Calculated properties

## RbO3Cl (No. 160)
PET-MAD-S 1.6 (machine-learned potential) results
remark: doubtful: it relaxed to a cell whose proportions differ from the given one's by over 8%
volume: 17.2 Å³/atom
expt.: volume = 17.51 Å³/atom (diffraction)

## WO3 (P4/nmm), -1% biaxial strain in the (001) plane
SevenNet-0 (machine-learned potential) results
volume: 14.3 Å³/atom
expt.: unstrained WO3 (P4/nmm): volume = 13.83 Å³/atom (diffraction)

## B1 AlN, ε_biax = -1% in the (111) plane
DFT (PBE) results
volume: 8.3 Å³/atom
expt.: unstrained AlN (P63mc): volume = 10.43 Å³/atom (diffraction)

## Bi (P4/nmm), at 1.5 GPa
optB88-vdW results
volume: 34.0 Å³/atom
expt.: Bi (R-3m) at ambient pressure: volume = 35.07 Å³/atom (78 K, diffraction)

## AlCo2Ti (No. 123)
DFT (LDA) results
remark: doubtful
volume: 11.6 Å³/atom

## PbInTe2 (No. 123)
MACE-MPA-0 (machine-learned potential) results
volume: 33.5 Å³/atom

## VTa3O10 (No. 81)
DFT (PBE) results
volume: 13.9 Å³/atom

## SbAlSe2Te (No. 160)
PET-OMAD-S+D3(BJ) (machine-learned potential) results
volume: 23.9 Å³/atom

## Cu5Ge2 (No. 166)
PET-MAD-S 1.6 (machine-learned potential) results
volume: 13.4 Å³/atom

## zinc-blende CdSe (F-43m), at 8 GPa
PET-OMAD-S (machine-learned potential) results
volume: 25.0 Å³/atom
expt.: CdSe (P63mc) at ambient pressure: volume = 28.05 Å³/atom (diffraction)

## ordered SrHf0.5Ti0.5O3 (No. 123)
DFT (PBEsol) results
volume: 12.8 Å³/atom

## ordered Sn0.5Si2.5Ge2C (No. 8)
GFN1-xTB (tight binding) results
volume: 19.0 Å³/atom

## ordered Hf0.25Zr0.25Ti0.5Re2 (No. 156)
PET-OMat-S (machine-learned potential) results
volume: 16.9 Å³/atom

## TaAsCl (No. 160), P = 1 GPa
PBE+D3(BJ) results
volume: 18.9 Å³/atom

## SnCO4 (No. 5), P = 7.5 GPa
PET-OMAD-S (machine-learned potential) results
volume: 9.9 Å³/atom

## Cu3AgTi2 (No. 156)
DFT (r2SCAN) results
volume: 14.4 Å³/atom

## Si2CGe (No. 115)
DFT (PBE) results
volume: 15.4 Å³/atom

## L12 ZnPt3
DFT (PBE) results
volume: 15.2 Å³/atom
expt.: volume = 14.75 Å³/atom (diffraction)

## PbCdTe2 (P3m1)
DFT (PBE) results
volume: 42.0 Å³/atom

## Al7Cu3Ni4 (No. 156)
MACE-MPA-0 (machine-learned potential) results
volume: 13.7 Å³/atom

## AuCuBrI (No. 25), P = 3 GPa
PET-OMAD-S (machine-learned potential) results
volume: 25.7 Å³/atom

## K3NdV2O8 (P21/m)
PBE+U results
volume: 16.7 Å³/atom

## BaLiP (No. 189), ε_biax = +1.6% in the (0001) plane
MACE-MPA-0 (machine-learned potential) results
volume: 26.2 Å³/atom

## Al4Sb3As (P-43m)
DFT (LDA) results
volume: 26.8 Å³/atom